Q: What does PBE+U give for orthorhombic BCFe2Gd (Cmcm, No. 63)?
A: The formation energy per atom is -0.2 eV per atom.

Experiment gives PbCl2 (Pnma) a = 7.605 Å (compiled crystal data, on the paper's own axes). Experiment gives unstrained PbCl2 (cotunnite, Pnma) a density of 5.8 g/cm³.
Q: What does r2SCAN give for cotunnite (PbCl2) (Pnma) (+1.5% biaxial strain in the (001) plane)?
A: The length of lattice vector a is 7.774 angstrom, the lattice constant b is 4.618 angstrom, the lattice parameter c is 9.044 angstrom, the mass density is 5.689 g/cc, the avg. NN distance rNN is 2.843 angstrom and the min. Pb–1NN distance is 2.811 angstrom.